Computed values

Task: estimate the PET-OMAD-S (machine-learned potential) result for cubic perovskite rubidium tin iodide.
Answer: shear modulus (Hill average) 6.42 GPa, Young's modulus (Hill average) 16.79 GPa, elastic constant C11 41.50 GPa, elastic constant C12 1.12 GPa, elastic constant C44 2.21 GPa and Poisson's ratio (Hill average) 0.308

Q: What does DFT (LDA) give for ordered Hf<sub>0.5</sub>Ti<sub>0.5</sub>NbO<sub>4</sub> (Cmm2) (+4.5% biaxial strain in the (010) plane, other dimensions held)?
A: The spin polarisation near the Fermi level is 44.92 % and the largest spin moment on one atom is 0.652 μB.

Task: estimate the DFT-PBE result for LiMg2 (P63/mmc) (+1% uniaxial strain along [0001]).
Answer: lattice constant a 3.148 Å, lattice constant c 15.28 Å, density 1.407 g/cm³, mean distance to the nearest neighbour 3.086 Å, shortest distance from Li to its first shell of neighbours 3.086 Å and longest distance from Li to its first shell of neighbours 3.148 Å

Q: What does revPBE give for Ga<sub>3</sub>P<sub>2</sub>As (P3m1)?
A: The calculated band gap is 1.23 eV.

As measured, GaP (F-43m) has a Poisson's ratio of 0.244 (isotropic average of measured elastic constants), a Knoop hardness of 9 GPa, a longitudinal speed of sound of 6.32 km/s (298 K) and a transverse speed of sound of 3.75 km/s.
Task: estimate the DFT (LDA) result for wurtzite gallium phosphide (P6<sub>3</sub>mc).
Answer: elastic constant C33 200.6 GPa, elastic constant C44 45.18 GPa, Poisson's ratio (Hill average) 0.243, Vickers hardness (empirical estimate) 8.415 GPa, longitudinal speed of sound in a polycrystal 6.217 km/s and transverse speed of sound in a polycrystal 3.624 km/s

Q: What does SevenNet-l3i5 (machine-learned potential) give for Ga3AlN4 (Pm)?
A: The bulk modulus is 177 GPa.

Q: What does LAK give for TaTiRu<sub>2</sub> (P4/mmm) (+1.5% biaxial strain in the (100) plane)?
A: The density of states within about 0.2 eV of the Fermi level is 0.657 states/eV per atom.

Task: estimate the PBE+U result for Cs<sub>2</sub>Ru<sub>2</sub>Fe<sub>2</sub>O<sub>7</sub> (P-1).
Answer: magnetic moment 0.00 μB per atom

Task: estimate the DFT-r2SCAN result for Zr3Al (P63/mmc).
Answer: formation energy -0.31 eV per atom

Task: estimate the revPBE result for PdCrO<sub>2</sub> (C2/m) (+3% uniaxial strain along [010]).
Answer: magnetic moment 0.00 μB per atom

Task: estimate the rev-vdW-DF2 result for h-boron nitride (P6<sub>3</sub>/mmc) (-1.6% uniaxial strain along [0001]).
Answer: energy relative to the unstrained cell 0.424 meV/atom and uniaxial stress, positive in tension -0.637 GPa

In experiments on Cr2Al (I4/mmm), a = 3.005, c = 8.648 Å (C11b) and the density is 5.633 g/cm³ (X-ray).
Task: estimate the DFT-r2SCAN result for C11b Cr<sub>2</sub>Al.
Answer: lattice constant a 2.920 Å, lattice constant c 8.642 Å, density 5.903 g/cm³ and mean distance to the nearest neighbour 2.436 Å

Task: estimate the MACE-MPA-0 (machine-learned potential) result for CrTiHfN<sub>3</sub> (P3m1).
Answer: formation energy -1.34 eV per atom

Q: What does DFT-r2SCAN give for CuAlCl4 (P2/m) (+2.4% uniaxial strain along [100]) (remark: doubtful)?
A: The hole mass (harmonic mean over directions) is 5.128 m_e.

Q: What does DFT-r2SCAN give for TiNb3O8 (Immm) (-3% biaxial strain in the (001) plane)?
A: The lattice constant a is 5.763 Å, the lattice constant b is 6.526 Å, the lattice constant c is 6.961 Å, the density is 5.767 g/cm³, the mean distance to the nearest neighbour is 1.942 Å and the shortest distance from Ti to its first shell of neighbours is 1.917 Å.

Q: What does DFT-PBE give for an ultrathin sheet of ordered Sn<sub>0.5</sub>Ge<sub>0.5</sub>STe<sub>0.5</sub>Se<sub>0.5</sub> (+2% uniaxial strain in its plane, at right angles to a shortest lattice vector)?
A: The work function is 5.25 eV.